[HSE06] cubic perovskite rubidium trichloromanganate: calculated direct band gap = 5.63 eV
[HSE06] RbLiSe in P4/nmm, No. 129: calculated direct band gap = 3.45 eV
[HSE06] BaHfN2 in P4/nmm, No. 129: calculated direct band gap = 2.36 eV, ρ_calc = 7.99 g/cm³, formation energy ΔE_cp relative to the most competing phases = -126 meV/atom; vs experiment: smallest direct gap 2.18 eV (298 K, diffuse reflectance)
[HSE06] CaBe4CdAs4 in P-3m1, No. 164: calculated direct band gap = 1.97 eV, ρ_calc = 4.72 g/cm³
[r²SCAN+rVV10] CuHgO2 in C2/m, No. 12: calculated direct band gap = 1.06 eV
[HSEsol] MgCd2TeO6 in R3, No. 146: calculated direct band gap = 3.40 eV, ρ_calc = 6.91 g/cm³, formation energy ΔE_cp relative to the most competing phases = 15 meV/atom
[r2SCAN] Ba2MnFeO5 in Pma2, No. 28: calculated direct band gap = 1.06 eV
[HSE06] Li2ZnHfO4 in I-4: calculated direct band gap = 5.59 eV, ρ_calc = 5.57 g/cm³, formation energy ΔE_cp relative to the most competing phases = 119 meV/atom
[HSEsol] KAg2I3 in P21/m, No. 11: calculated direct band gap = 3.29 eV, ρ_calc = 4.49 g/cm³, formation energy ΔE_cp relative to the most competing phases = 23 meV/atom
[HSEsol] LiNbI2Br4 in P1, No. 1: calculated direct band gap = 1.75 eV, ρ_calc = 4.35 g/cm³, formation energy ΔE_cp relative to the most competing phases = 49 meV/atom
[HSE06] Li2MgSiO4 (lithium magnesium orthosilicate) in P2/c, No. 13: calculated direct band gap = 8.05 eV
[r2SCAN] ordered Cs0.5K0.5SrF3 in Pmc21, No. 26: calculated direct band gap = 7.12 eV
[HSE06] rhombohedral potassium metaniobate: calculated direct band gap = 4.62 eV
[HSE06] BeNi2O5 in P3m1, No. 156: calculated direct band gap = 1.92 eV
[HSE06] Al3BC2 in P-3m1, No. 164: calculated direct band gap = 2.35 eV, ρ_calc = 2.75 g/cm³, formation energy ΔE_cp relative to the most competing phases = 13 meV/atom
[r²SCAN+U+rVV10] CdMnWBr7 in C2221, No. 20: calculated direct band gap = 3.36 eV
[r2SCAN] BaTiO3 (barium metatitanate) in P-3m1, No. 164: calculated direct band gap = 2.15 eV; vs experiment: BaTiO3 (tetragonal, P4mm): smallest direct gap 3.05 eV (single crystal, 298 K, from k^2 extrapolation, optical absorption edge)
[HSE06] Zr2TiO3S3 in P31m: calculated direct band gap = 2.25 eV
[HSE06] BiIrS3 in Pnma, No. 62: calculated direct band gap = 1.84 eV
[HSE06] Si3B4O12 in R3: calculated direct band gap = 7.98 eV
[HSE06] B1 potassium fluoride: calculated direct band gap = 8.39 eV; vs experiment: band gap 10.8 eV (rock salt, mostly low-temperature values)
[HSE06] Rb3AsTe3 in P-1, No. 2: calculated direct band gap = 2.20 eV
[HSE06] NaLiTiO3 in C2: calculated direct band gap = 5.05 eV, ρ_calc = 3.45 g/cm³
[PBE] Cs3NiBr5 in I4/mcm, No. 140: calculated direct band gap = 0.23 eV
[PBE] TlCdCl3 (thallium cadmium trichloride) in Pnma, No. 62: calculated direct band gap = 3.36 eV
[PBE] Ba2AlTaO6 (barium aluminum tantalate) in Fm-3m, No. 225: calculated direct band gap = 3.64 eV
[HSE06] NaCl3 (sodium trichloride) in Pnma, No. 62: calculated direct band gap = 3.96 eV
[HSE06] LaICl3 in P21/m, No. 11: calculated direct band gap = 2.14 eV
[HSE06] LiAgPdI6 in C2/c: calculated direct band gap = 0.53 eV
[HSE06] BiCdO2I in Amm2: calculated direct band gap = 2.81 eV; vs experiment: BiCdO2I (alloy, I4/mmm): band gap 2.52 eV (nanostructure, optical absorption edge)
[r²SCAN+rVV10] LiBeP in P4/nmm, No. 129: calculated direct band gap = 1.96 eV
[PBE] In2Mo3O12 (indium(III) molybdate) in R3, No. 146: calculated direct band gap = 3.81 eV